{"compound": "TaNbCo4Al6", "space_group": "I4/mmm", "method": "r2SCAN+rVV10", "average DOS within approximately ±0.4 eV of the Fermi level [states/eV per atom]": 0.481}
{"compound": "MgSiO3", "space_group": "C2/m", "system": "ε_biax = +2.4% in the (001) plane", "method": "PBEsol", "volume per atom [Å3/atom]": 10.4, "measured": "unstrained MgSiO3 (Pbca): volume = 10.41 Å³/atom (diffraction)"}
{"compound": "ZnMg3SeTeS2", "space_group": "Pmm2", "method": "r2SCAN+D4", "remark": "doubtful", "reciprocal of the direction-averaged inverse hole effective mass [mₑ]": 0.662}
{"compound": "ScZrCoZn", "space_group": "P4mm", "system": "+4.5% shear strain between [001] and [100]", "method": "mBEEF", "computed band-gap energy [eV]": 0.00}
{"compound": "La2P", "space_group": "I4_1/amd", "method": "HSE06", "remark": "without LO-TO splitting", "highest-frequency Γ mode without LO–TO splitting [1/cm]": 270}
{"compound": "Pb3MgSe2Te2", "space_group": "R3m", "method": "PBEsol", "computed min. direct gap [eV]": 0.523}
{"compound": "Hf2SnS6", "space_group": "P-3m1", "system": "at p = 1.5 GPa", "method": "rVV10", "lowest optical-branch frequency at the BZ center (negative for an imaginary mode) [1/cm]": 24.46}
{"compound": "Pt7Pd", "space_group": "Fm-3m", "method": "GFN1-xTB (tight binding)", "remark": "without LO-TO splitting", "highest-frequency Γ mode without LO–TO splitting [1/cm]": 167}